Calculated properties

## C16H11ClO (space group P1)
r2SCAN+D3(BJ)-ATM results
cell volume per atom: 10.0 Å³ per atom
observed: volume 10.22 Å³/atom (100 K, diffraction)

## Mg2PN3 (space group #64)
DFT-PBEsol results
cell volume per atom: 10.1 Å³ per atom
observed: Mg2PN3 (Cmc21): volume 10.87 Å³/atom (diffraction)

## C7H6N4S (space group #2), at 0.5 GPa
PET-OMat-S+D3(BJ) (machine-learned potential) results
cell volume per atom: 10.3 Å³ per atom
observed: C7H6N4S (P-1) at ambient pressure: volume 11.13 Å³/atom (100 K, diffraction)

## ZrTaSnTe6 (space group Cm)
optPBE-vdW results
cell volume per atom: 32.0 Å³ per atom

## ZnTa4In5 (space group P4/mmm)
DFT (r2SCAN) results
cell volume per atom: 19.5 Å³ per atom

## InZn3Y4 (space group #166), +1% biaxial strain in the (11-20) plane
SevenNet-l3i5 (machine-learned potential) results
cell volume per atom: 24.3 Å³ per atom

## Hf2Mn3Ga (space group R-3m), at 20 GPa
r2SCAN-L results
cell volume per atom: 13.2 Å³ per atom

## BiLu2O2 (space group #139), at 8 GPa
PET-OMat-S (machine-learned potential) results
cell volume per atom: 17.6 Å³ per atom